DFT results

When HgMoO4 in C2/c (+0.8% uniaxial strain along [100]) is calculated with PBEsol, the volume per atom is 13.6 Å³ per atom. Experiment gives unstrained HgMoO4 (C2/c) a volume of 13.58 Å³/atom (diffraction). We ran PBEsol on Ag$_2$Au$_2$SnPbO$_4$ in C2, #5 and found that its volume per atom is 16.7 Å³ per atom. We ran HISS+SOC on Ba$_2$SrCa$_3$Mg$_6$ in C2/m, #12 and found that its volume per atom is 36.3 Å³ per atom. We ran PET-OMat-S (machine-learned potential) on Y$_2$RuPdZn in Imm2, #44 and found that its volume per atom is 20.4 Å³ per atom. We ran HSE06+D3(BJ) on SbP$_3$S$_2$Se$_4$ in Cm, #8 and found that its volume per atom is 21.3 Å³ per atom. When Ba$_5$CaGa$_2$O$_2$ in I4/mmm, #139 is calculated with AM05, the volume per atom is 29.4 Å³ per atom. When La$_4$RuIrAg$_2$ in Pm, #6 is calculated with BEEF-vdW, the volume per atom is 27.6 Å³ per atom. When rhombohedral LaGaO$_3$ in R$\bar{3}$c, #167 is calculated with MACE-MPA-0 (machine-learned potential), the volume per atom is 12.1 Å³ per atom. Measurements on it find a volume of 11.91 Å³/atom (diffraction). We ran HSE06 on TiTaRe2 in Pmmm and found that its volume per atom is 15.5 Å³ per atom. We ran r2SCAN+rVV10 on TlCdF$_2$Cl in P4mm, #99 and found that its volume per atom is 20.8 Å³ per atom. We ran PBEsol on TaPd$_4$ in I4/m, #87 and found that its volume per atom is 14.9 Å³ per atom. When CuAlSTe in I2$_1$2$_1$2$_1$, #24 is calculated with LDA, the volume per atom is 21.5 Å³ per atom. When VPt$_5$ in P4/mmm, #123 is calculated with TM, the volume per atom is 14.7 Å³ per atom. When α-PbO in P4/nmm (+0.8% uniaxial strain along [100]) is calculated with LDA, the volume per atom is 19.0 Å³ per atom. In the lab, unstrained PbO (P4/nmm) shows a volume of 19.68 Å³/atom (77 K, diffraction). We ran PBEsol on BaGa$_4$Al$_3$ in P4/mmm, #123 and found that its volume per atom is 21.1 Å³ per atom. We ran PBEsol on In$_5$NP$_2$As$_2$ in R3m, #160 and found that its volume per atom is 24.4 Å³ per atom. We ran LDA on GeSi2 in I-4m2 and found that its volume per atom is 20.7 Å³ per atom. When MgO$_2$ in Pa$\bar{3}$, #205 is calculated with optB88-vdW, the volume per atom is 9.6 Å³ per atom. When Bi3SbS4Br4 in P1 (-1.2% biaxial strain in the (100) plane) is calculated with LDA, the volume per atom is 25.8 Å³ per atom. When TiTaHfRu3 in P3m1 is calculated with optB86b-vdW, the volume per atom is 15.6 Å³ per atom. We ran PBEsol on InGa$_2$N$_2$As in Imm2, #44 and found that its volume per atom is 15.9 Å³ per atom. We ran LDA on WMoPt4 in P4/mmm (+1.6% uniaxial strain along [001]) and found that its volume per atom is 14.8 Å³ per atom. When CdHg$_4$SeTe$_4$ in R3m, #160 is calculated with Stillinger-Weber (force field), the volume per atom is 32.6 Å³ per atom. When In$_4$AlAs$_4$Sb in R3m, #160 is calculated with PBEsol, the volume per atom is 28.4 Å³ per atom.